{"compound": "NiClI", "system": "two-dimensional crystal", "method": "DFT-PBEsol", "remark": "doubtful", "work function [eV]": 5.85}
{"compound": "GdAu2Al", "space_group": "Pnma", "method": "PBE+U", "total magnetic moment per atom [Bohr magnetons per atom]": 0.00}
{"compound": "Fe₂Co₄SbSi", "space_group": "R-3m", "method": "MACE-MPA-0 (machine-learned potential)", "min. optical phonon freq. at Γ (imag. as negative) [cm^-1]": 98.42}
{"compound": "h-BN-type MgO", "method": "SCAN", "calculated band gap [eV]": 3.91, "expt.": "MgO (rock salt, Fm-3m): band gap = 7.83 eV"}
{"compound": "TiGeO₄", "space_group": "F-43m", "system": "at 3 GPa", "method": "DFT-PBEsol", "calculated direct gap Eg,dir [eV]": 4.594}
{"compound": "Al5PAs4", "space_group": "R3m", "system": "on the lattice of Ga5PAs4", "method": "r2SCAN+D3(BJ)", "directionally averaged hole effective mass (harmonic mean) [m_e]": 0.309}
{"compound": "HfSe2", "space_group": "Pa-3", "method": "PBE+D3(BJ)", "remark": "doubtful", "Young's modulus (Voigt–Reuss–Hill average) [GPa]": 87.09}
{"compound": "Li₁₆Ta₂N₈O", "space_group": "R-3", "method": "HSE06@PBE", "calculated direct gap Eg,dir [eV]": 4.589}
{"compound": "YAl₂Cu₃O₆", "space_group": "C2/m", "method": "PBE+U", "remark": "doubtful", "directionally averaged hole effective mass (harmonic mean) [m_e]": 2.118}
{"compound": "Ga₃AlN₃P", "space_group": "P3m1", "method": "DFT-PBE", "ΔEf [eV/atom]": -0.37}
{"compound": "InGaAl₂O₆", "space_group": "R3", "method": "HSE06@PBE", "calculated direct gap Eg,dir [eV]": 4.793}
{"compound": "SiO₂", "space_group": "C2/c", "system": "+1.6% biaxial strain in the (010) plane, other dimensions held", "method": "MACE-MPA-0 (machine-learned potential)", "energy relative to the unstrained structure [meV per atom]": 2.456, "half-trace of the in-plane stress tensor (compression negative) [GPa]": 1.516}
{"compound": "CdZnS₂", "space_group": "P3m1", "system": "P3m1 order with 12% unlike pairs", "method": "DFT-r2SCAN", "ΔEf [eV/atom]": -0.85}
{"compound": "InGaP₂", "space_group": "P3m1", "system": "+4.5% biaxial strain in the (0001) plane, other dimensions held", "method": "DFT-PBE", "remark": "without LO-TO splitting", "ω_max(Γ) [cm^-1]": 327, "expt.": "unstrained InGaP2 (alloy, F-43m): highest zone-centre phonon = 372 cm⁻¹ (infrared transmission)"}
{"compound": "BN", "space_group": "P-6m2", "system": "started as P-6m2", "method": "LDA (VWN)", "calculated direct gap Eg,dir [eV]": 4.269, "expt.": "BN (hexagonal (h-BN), P63/mmc): smallest direct gap = 6.4 eV (film, 300 K, photocurrent spectroscopy)"}
{"compound": "rock-salt InN", "system": "on the lattice of ZrN", "method": "BLYP", "vL (polycrystal) [km s⁻¹]": 6.342, "transverse sound velocity vt of the polycrystalline aggregate [km s⁻¹]": 3.582, "elastic-constant Debye temperature TD [K]": 509.6, "expt.": "unstrained InN (P63mc): Debye temperature = 660 K (298 K)"}
{"compound": "OsTcO6", "space_group": "P4/mmm", "method": "DFT (LDA)", "electronic density of states near the Fermi level (within about 0.2 eV) [states/eV per atom]": 0.287}
{"compound": "Y₂GeMoS₈", "space_group": "I-4m2", "method": "PET-OMat-S (machine-learned potential)", "min. optical phonon freq. at Γ (imag. as negative) [cm^-1]": -47.63}
{"compound": "Ru4SbP", "space_group": "P4mm", "method": "PET-OMat-S (machine-learned potential)", "ΔEf [eV/atom]": 0.02}
{"compound": "PbGe", "space_group": "F-43m", "method": "MACE-MPA-0 (machine-learned potential)", "remark": "without LO-TO splitting", "ω_max(Γ) [cm^-1]": 151}
{"compound": "TaNbRu2", "space_group": "P4/mmm", "system": "-2.4% biaxial strain in the (001) plane", "method": "PET-OMat-S (machine-learned potential)", "min. optical phonon freq. at Γ (imag. as negative) [cm^-1]": 101.9}
{"compound": "WMo", "space_group": "Cmmm", "system": "+1.5% uniaxial strain along [001], other dimensions held", "method": "EAM (force field)", "min. optical phonon freq. at Γ (imag. as negative) [cm^-1]": 143.1}
{"compound": "Cd₂SSe", "system": "two-dimensional crystal", "method": "MACE-MPA-0 (machine-learned potential)", "average two-dimensional elastic modulus E2D [N/m]": 50.92}
{"compound": "NdRh2As2", "space_group": "P4/nmm", "method": "MACE-MPA-0 (machine-learned potential)", "mean atomic volume [Å3/atom]": 18.5}
{"compound": "WTaSe3Te", "space_group": "P3m1", "method": "r2SCAN+rVV10", "mean atomic volume [Å3/atom]": 22.8}
{"compound": "Mn₂SbPSe₆", "system": "two-dimensional crystal", "method": "revPBE", "total magnetic moment per atom [Bohr magnetons per atom]": 0.80}
{"compound": "Ga₂Al₂N₃As", "space_group": "P3m1", "method": "PET-OMat-S (machine-learned potential)", "mean atomic volume [Å3/atom]": 13.5}
{"compound": "L12 Pt3Fe", "space_group": "Pm-3m", "method": "SevenNet-0 (machine-learned potential)", "remark": "not the ground state", "bulk modulus K [GPa]": 262}
{"compound": "InAlP₂", "space_group": "P-4m2", "method": "PET-OMat-S (machine-learned potential)", "mean atomic volume [Å3/atom]": 23.4}
{"compound": "cubic perovskite KCrF₃", "method": "DFT-r2SCAN", "largest atomic spin magnetic moment [μ_B]": 3.811, "expt.": "KCrF3 (monoclinic perovskite (I112/m), C2/m): ordered moment = 3.34 μB (for Cr, 10 K, neutron powder diffraction)"}
{"compound": "WNi", "space_group": "P4/mmm", "system": "-3.6% biaxial strain in the (001) plane, other dimensions held", "method": "PET-OMat-S (machine-learned potential)", "min. optical phonon freq. at Γ (imag. as negative) [cm^-1]": 186.9}
{"compound": "Be₂ZnH₆", "space_group": "C222", "method": "DFT-r2SCAN", "electron effective mass [m_e]": 0.55}